Within HSE06, monoclinic Sn2FeLiO6 (space group C2/c, No. 15) (remark: not the ground state) is found to have a calculated band gap of 3.40 eV.
The (110) surface of TaNbVW (space group F-43m) (9.0 Å film) was studied in HISS+SOC, where its calculated band gap equals 0.00 eV.
The (11-20) surface of BaMnPtO6 (space group P312) (5.1 Å film) was studied in HSE06 (remark: doubtful: the cells may be in different spin or electronic states, so their differences needn't come from the stated change), where its calculated band gap equals 1.87 eV.
Within HSE06, a (001)-oriented film of Ni3GeSi2 (film thickness ca. 8 Å, Miller indices {101} referred to the underlying tetragonal lattice) is found to have a calculated band gap of 0.00 eV.
The (010) facet of orthorhombic Ga2Co3Mn (space group Cmmm, No. 65) (t_film = 17.8 Å) was studied in PBEsol+DMFT, where its calculated band gap equals 0.00 eV.
Within PBEsol, YCr2O6 (space group P-31m) is found to have a calculated band gap of 0.00 eV.
Within HSE06, a (10-10)-oriented film of In2MgAs2 (ca. 10 Å thick, in the ordered crystal's own setting) is found to have a calculated band gap of 0.00 eV.
The (10-10) facet of rhombohedral CaSrF2 (space group R-3m, No. 166) (t_film = 11.8 Å) was studied in HSE06, where its calculated band gap equals 0.00 eV.
The (110) surface of NbPd2 (space group I4/mmm) (4.7 Å film) was studied in HSE06, where its calculated band gap equals 0.00 eV.
Within rev-vdW-DF2, CoPdSb2 (space group P-3m1) is found to have a calculated band gap of 0.00 eV.
The (001) surface of NbVMo3 (space group Cmcm) (8.8 Å film) was studied in HSE06, where its calculated band gap equals 0.00 eV.
Within HISS+SOC, the (010) facet of monoclinic Ga3In2P4As (space group Cm, No. 8) (t_film = 4.0 Å) is found to have a calculated band gap of 2.71 eV.
A 2D sheet of orthorhombic Ga2Te5 (space group Cmc2_1, No. 36) (1 ML) was studied in HSE06+D3, where its calculated band gap equals 1.56 eV. Experiment gives Ga2Te5 (I4/m) a smallest direct gap of 1.36 eV (film, optical absorption corrected for scattering).
Sb2Se3 (space group P-3m1) was studied in N12, where its calculated band gap equals 0.25 eV. When Sb2Se3 (orthorhombic, Pnma) is measured, the band gap is 1.2 eV (0 K, approximate).
A (100)-oriented film of Zn2Y2Ca (thickness: approx. 12 Å, indexing: ordered cell, substitution: Sc for outermost Y) was studied in HSE06, where its calculated band gap equals 0.00 eV.
rhombohedral Rh3S8 (space group R-3, No. 148) was studied in PBEsol, where its calculated band gap equals 0.00 eV.